DFT results

In experiments on USi2 (I41/amd), a = 3.922, c = 14.154 Å. At the BEEF-vdW level, uranium disilicide (USi2) (I41/amd) shows a lattice constant a of 3.928 Å and a lattice parameter c of 14.202 Å.

When CdGdCsSe3 (Cmcm) is measured, a = 4.278, b = 15.832, c = 11.155 Å (153 K, diffraction, on the paper's own axes). At the PBEsol level, CdGdCsSe3 (Cmcm) shows a lattice constant a of 4.258 Å, a unit-cell parameter b of 15.824 Å and a lattice parameter c of 11.041 Å.

In the lab, Na3Sb (P63/mmc) shows a = 5.366 Å. According to revPBE+D3, hexagonal sodium antimonide (P63/mmc) has a lattice constant a of 5.228 Å and a lattice parameter c of 9.243 Å.

When Tl2S (R3) is measured, a = 12.12, c = 18.175 Å (X-ray diffraction). According to SCAN, carlinite (thallium(I) sulfide) has a lattice constant a of 12.344 Å and a lattice parameter c of 18.467 Å.